Computed values

1. Sn2GeS3 (P-3m1): AM05 V/N 23 Å^3/atom
2. orthorhombic Gd3RuO7 (Cmcm): PBE+U cell parameter a 10.69 angstrom, b 7.401 angstrom, cell parameter along the c axis 7.478 angstrom [expt.: a = 10.643, b = 7.345, c = 7.38 Å (diffraction, on the paper's own axes)]
3. monoclinic ordered Ga0.25Al0.75As0.75Sb0.25 (Cm), sheared by +4.5% between the [001] and [010] axes: LDA computed bandgap 0.7 eV
4. orthorhombic MnNi3Cr8O16 (Pmm2): r²SCAN maximum local spin moment 4.430 Bohr magnetons
5. orthorhombic GeBi2SeTe3 (Imm2): GGA-PBE ΔHf -0.1 eV/atom
6. TaSe2, atomically thin sheet: rev-vdW-DF2 density of states within about 0.2 eV of the Fermi energy 0.815 states/eV per atom, mean in-plane stiffness (2D Young's modulus) 89.39 N/m
7. rhombohedral ordered Ca2AsCl0.2Br0.8 (R-3m): GGA-PBE V/N 29 Å^3/atom
8. Co8Ni5B4 (Cmmm): GGA-PBE ΔHf -0.1 eV/atom